Computed values

As1 In2 O8 V1 [Amm2]
functional: PET-OMAD-S (machine-learned potential)
cell volume per atom: 13.5 Å³ per atom

C2 Fe3 Ni3 Zn2 [Fmmm]
functional: r²SCAN
ρ: 7.657 g/cc
mean NN distance: 2.041 angstrom
lattice parameter along the a axis: 7.548 angstrom
b lattice parameter: 7.548 angstrom
unit cell dimension c: 7.590 angstrom
mean Fe–neighbor distance (2 nearest neighbors): 1.901 angstrom

Ag1 Cu1 In1 Y1 [Imm2]
functional: r²SCAN+D3(BJ)-ATM+SOC
calculated band gap Eg: 0.00 eV

Ag4 Ca3 Sr3 Zn2 [C2/m]
functional: GGA-PBEsol
density of states within about 0.4 eV of the Fermi energy: 0.719 states/eV per atom
isotropic shear modulus μ (Hill approximation): 16.45 GPa
Young's modulus E in the Hill approximation: 42.72 GPa
frequency of the highest optical mode at Γ in the computed cell: 161.6 cm⁻¹
excess enthalpy over a mechanical mixture of Cmmm Ca3Ag2Zn and Cmmm Sr3Ag2Zn: 16.69 meV atom⁻¹
Poisson's ratio from the Hill-averaged bulk and shear moduli: 0.299

B6 Mo1 V2 [P6/mmm]
functional: rev-vdW-DF2
remark: doubtful: it includes the strain energy of another functional's geometry
E_f: -0.60 eV per atom

BaAuIn3 [I4mm]
functional: optPBE-vdW
remark: without LO-TO splitting
maximum zone-center phonon frequency (no LO-TO splitting): 139 cm⁻¹

C1 In1 Zr2 [R-3m]
functional: MACE-MPA-0 (machine-learned potential)
softest optical mode frequency at q = 0 (negative if unstable): 82.45 cm⁻¹

indium oxide [P-421c]
functional: GGA-PBEsol
remark: doubtful
average high-frequency dielectric constant: 4.915
direction-averaged n(0): 2.217
expt.: In2O3 (Ia-3): electronic permittivity = 3.95, refractive index = 2.093 (at 589.3 nm, minimum-deviation prism)